DFT results

| crystal | space group | system | experiment | functional | remark | result |
|---|---|---|---|---|---|---|
| Ag2SiS3 | Cmc21 | Sn substituting for Si, 1 in 6 | - | PBEsol | - | theoretical widest gap near the Fermi level 0.757 eV; theoretical gap between filled and empty levels 0.757 eV |
| TiNbSb | I4mm | - | - | PET-MAD-S 1.6 (machine-learned potential) | - | bulk modulus 137 GPa |
| Y8P3Se4S | R-3m | neutral Y vacancy (next to 2 P, 1 S and 3 Se), 32-atom cell | - | r²SCAN | - | density of states within about 0.4 eV of the Fermi level 0.311 states/eV per atom |
| Hf5 Nb1 Ru4 | P4/mmm, no. 123 | - | - | r²SCAN | - | lattice constant a 3.234 Å; lattice constant c 16.69 Å; density 13.22 g/cm³; mean distance to the nearest neighbour 2.813 Å; shortest distance between two atoms 2.789 Å |
| IrRhNi2 | I-4m2 | - | - | HSE06 | - | density of states within about 0.4 eV of the Fermi level 0.759 states/eV per atom |
| UNI | P4/nmm | - | volume 24.43 Å³/atom (diffraction) | r2SCAN+D3(BJ) | - | volume 24.1 Å³/atom |
| Sc6 Se5 Zn1 | C2/m, no. 12 | (010) slab, film 17.2 angstroms in thickness | - | HSE06 | doubtful: it includes the strain energy of another functional's geometry | surface energy 0.86 J/m2 |
| Ba5 In1 Si2 | I4/mcm, no. 140 | neutral V<sub>In</sub>, 32-atom supercell | - | HSEsol | - | density of states within about 0.4 eV of the Fermi level 0.565 states/eV per atom |
| Ag8 Cr1 | I4/mmm, no. 139 | (001) slab, film 8.1 angstroms in thickness | - | LDA | - | largest spin moment on one atom 4.445 μB |
| Cl3 Cu1 Rb1 | I4/mmm, no. 139 | - | Cl3 Cu1 Rb1 (Pbcn): volume 25.63 Å³/atom (diffraction) | r²SCAN | - | volume 24.2 Å³/atom |
| Sc4CoCu3 | P4/mmm | - | - | r²SCAN | - | elastic constant C13 68.97 GPa; elastic constant C33 149.3 GPa; elastic constant C44 50.19 GPa; largest spin moment on one atom 1.313 μB; Poisson's ratio (Hill average) 0.287; longitudinal speed of sound in a polycrystal 5.463 km/s |
| ordered Mg<sub>0.25</sub>Zn<sub>0.75</sub>O | - | (100)-oriented film, approximately 11 Å thick | - | PBEsol | - | electron affinity 3.75 eV |
| Mo1 Nb1 Si1 | Pnma, no. 62 | (001) slab, film 4.0 angstroms in thickness | - | HSE12s | - | density of states within about 0.2 eV of the Fermi level 0.759 states/eV per atom |
| Ag1 Ba1 Te3 V1 | P2<sub>1</sub>/m, no. 11 | (001) slab, film 9.5 angstroms in thickness | - | MS1 | - | ionization energy 4.83 eV |
| As1 Ba1 F1 | C2/m, no. 12 | (010) slab, film 6.7 angstroms in thickness | - | r²SCAN | - | electron affinity 1.99 eV |
| FeCoNi3 | I4mm | (110) surface, 3.5 Å film | - | r2SCAN+rVV10 | - | net magnetic moment 1.49 μB/atom |